Calculations on Mn2NiZn in P4mm, no. 99 with r2SCAN with spin–orbit coupling yield a magnetocrystalline anisotropy constant of -0.92 MJ/m³ and a magnetic anisotropy energy (MAE) of -0.15 meV per magnetic atom.
Calculations on non-crystalline indium-antimony-selenium (15 at.% In, 5 at.% Sb and 80 at.% Se) with r2SCAN yield a static relative permittivity of 13.869.
Calculations on Zr6IrGe2 in P-62m, no. 189 with r2SCAN yield a principal EFG component V_zz at the Ir site of 38.6 ×10²¹ V/m², an EFG asymmetry (Ir) of 0.00, a magnitude of the Ir quadrupole coupling constant of 762 MHz and a highest NQR transition frequency for Ir of 381 MHz.
With r2SCAN, we obtain for CsNaBiF6 in P-31c an in-plane (ab) hole effective mass of 16 m₀.
With HSE06 with spin–orbit coupling, we obtain for positive charge carriers (holes) in zirconium diphosphide in Pnma, no. 62 a Seebeck coefficient α for a doping density of 1e+20/cm³ at 600 K of -4 μV/K.
Calculations on KGe2Cl6 in C2/m, no. 12 with r2SCAN+rVV10 yield a luminous transmittance of a 10 nm thick film of 88 %.
Calculations on β-W(110) on a eulytite-type Bi4Ge3O12(110) substrate with r2SCAN+rVV10 with HSE06 band edges (remark: this method failed a lab check: a barrier's change between two metals on one substrate) yield a Schottky barrier Φ_n of 1.24 eV.
With r2SCAN, we obtain for Rb2KF6 in Amm2, no. 38 a total magnetic moment per atom of 0.00 Bohr magnetons per atom.
Calculations on CsCuZrS3 in Cmcm (on the r2SCAN structure) with G0W0 from r2SCAN yield a calculated direct band gap of 1.73 eV. In experiments on it, the band gap is 1.42 eV (diffuse reflectance).
Calculations on SrAl2Te4 in I422 with r2SCAN+rVV10 yield a square root of the per-axis mean-square displacement (MSD) of Sr at 298 K of 0.134 angstrom, a square root of the per-axis mean-square displacement (MSD) of Al at 298 K of 0.112 angstrom and a square root of the per-axis mean-square displacement (MSD) of Te at 298 K of 0.114 angstrom.
With r2SCAN, we obtain for Ca2NiIr3 in R-3m a principal EFG component V_zz at the Ni site of -0.08 ×10²¹ V/m² and an EFG asymmetry (Ni) of 0.00.
Calculations on Mg(10-10)/1L PtSe2 with r2SCAN+rVV10 yield a vacuum level change (sheet-covered minus bare surface) of 1.234 eV.
With HSE06 with spin–orbit coupling, we obtain for electron carriers in Ba3InB9O18 in P6_3/m, no. 176 a Seebeck coefficient α for a doping density of 1e+21/cm³ at 900 K of -34 μV/K.
With r2SCAN, we obtain for La5GaGe2 in I4/mcm, no. 140 a bulk resistivity times mean free path along the axis where the product is largest of 65.3 ×10⁻¹⁶ Ω m².
With r2SCAN, we obtain for the 193Ir Mössbauer spectrum of Ta3IrN in Cmcm a Mössbauer quadrupole splitting of iridium of 5.17 mm/s, a principal EFG component V_zz at the Ir site of 32.6 ×10²¹ V/m² and an EFG asymmetry (Ir) of 0.42.
With r2SCAN+rVV10, we obtain for La(001) on a LaScO3(010) substrate an interfacial distance of 0.70 angstrom.